Simulation summary

B₄P₃Sb (space group Amm2) | r²SCAN | volume: 13 Å³ per atom
In₂ZnAg (space group R3̄m) | r2SCAN+rVV10+SOC | density of states within about 0.2 eV of the Fermi level: 0.303 states/eV per atom
MgPb₄Se₃Te₂ (space group R3̄m) | PBE0 | calculated smallest direct gap: 1.661 eV
PbV₂BaO₆ (space group P4/mmm) | r²SCAN | density: 7.543 g/cm³ | mean distance to the nearest neighbour: 2.109 Å | lattice constant a: 3.905 Å | lattice constant c: 7.830 Å | mean distance from the Pb site to its 12 nearest neighbours: 2.747 Å
Sn₅Si₂C₇ (space group R3m) | TM (remark: doubtful: it includes the strain energy of another functional's geometry) | formation energy: 0.7 eV per atom
FePdAs (space group P4/nmm) | GGA-PBEsol | formation energy: -0.3 eV per atom
PdCoFeMn (space group I4̄m2) | PBEsol+DMFT (remark: not the ground state) | largest lasting moment of a d shell in the paramagnet: 2.989 μB | largest instantaneous moment of a d shell: 3.313 μB
Cs₃ClBr₂ (space group P3̄m1) | DFT-LDA | formation energy: -2.3 eV per atom
Ir₂FeMo (space group Pmmm) | TM (remark: not the ground state) | density of states within about 0.2 eV of the Fermi level: 0.712 states/eV per atom | mean Fermi velocity: 4.391 10⁵ m/s | spin polarisation near the Fermi level: -4.17 % | largest spin moment on one atom: 2.537 μB
Cu₂LiNa₂FrP₂ (space group C2/m), 3 GPa | B3PW91 (remark: doubtful) | calculated band gap: 1.5 eV
NiZn₂Li₃Na₃O₆ (space group P31m) | r²SCAN | formation energy: -1.6 eV per atom
CdPbHg4Zn2Te8 (space group Cm) | PBEsol+D3(BJ) (remark: doubtful: it includes the strain energy of another functional's geometry) | formation energy: -0.1 eV per atom
Ca2ScSbO6 (space group P4/mmm) | r²SCAN | formation energy: -2.8 eV per atom
C5H5FBrN (space group P21/m), at 6 GPa | rVV10 | volume: 9 Å³ per atom
C10H18Br2N4S2Sn (space group P-1) | rVV10 (remark: without LO-TO splitting) | highest zone-center phonon: 3306 cm⁻¹
Ru3Co3Ni (space group I4mm) | GGA-PBEsol | formation energy: 0.2 eV per atom
PdSrH₆ (space group R3̄m) | GGA-PBEsol | transverse speed of sound in a polycrystal: 2.455 km/s | elastic Debye temperature: 377.4 K
Ni₂CoTa₃Si₃ (space group P3m1) | r²SCAN | volume: 15 Å³ per atom
D03-ordered triiron aluminide, (111) plane strained biaxially by -2% | PBEsol+DMFT | largest lasting moment of a d shell in the paramagnet: 2.158 μB | largest instantaneous moment of a d shell: 2.502 μB
C₁₂H₁₀Cl₂ZnN₂O₄ (space group P1̄), [100] axis strained uniaxially by -3% | DD-PBE0 | calculated band gap: 5.0 eV
RhSrBaGe (space group R3m) | GGA-PBEsol | volume: 34 Å³ per atom
zinc silicate phase II, 7.5 GPa | GGA-PBEsol | volume: 11 Å³ per atom; vs expt.: Zn2SiO4 (R-3) at ambient pressure: volume 12.42 Å³/atom (diffraction)
L10 FePd (space group P4/mmm), spins parallel | r²SCAN | density of states within about 0.4 eV of the Fermi level: 0.651 states/eV per atom | spin polarisation near the Fermi level: -63.33 % | largest spin moment on one atom: 3.231 μB; vs expt.: FePd (P4/mmm): ordered moment 3.01 μB (for Fe, extrapolated from room temperature to 0 K, by neutron diffraction)
PdNbTa (space group P4/nmm), (001) plane strained biaxially by -4.5% | WC | density of states within about 0.2 eV of the Fermi level: 0.727 states/eV per atom
AlPtMg₂ (space group P6₃/mmc) | GGA-PBEsol | volume: 18 Å³ per atom
SnW₃ (space group Pm3̄n) | PET-MAD-S 1.6 (machine-learned potential) | shear modulus (Hill average): 120.7 GPa | Young's modulus (Hill average): 305.6 GPa | elastic constant C11: 448.3 GPa | elastic constant C12: 102.0 GPa | elastic constant C44: 94.53 GPa | Poisson's ratio (Hill average): 0.266
SnFeLaSrO₆ (space group Pc) | PET-OMat-S (machine-learned potential) (remark: not the ground state) | volume: 13 Å³ per atom
InSb (space group Cmcm), +4.5% shear strain between [010] and [100] | MACE-MPA-0 (machine-learned potential) | energy relative to the unstrained cell: 2.447 meV/atom | shear stress: 0.583 GPa
InS (indium monosulfide) (space group Pnnm), [100] axis strained uniaxially by +3% | GLLB-SC (remark: doubtful) | hole mass (harmonic mean over directions): 0.740 m_e
MgPbIn₂Cl₆ (space group R3̄) | GGA-PBEsol | formation energy: -1.2 eV per atom
BeCaAsH (space group P3m1) | r2SCAN+SOC | hole mass (harmonic mean over directions): 0.505 m_e
Ta4Sb2AsP (space group P-3m1) | SevenNet-0 (machine-learned potential) | volume: 19 Å³ per atom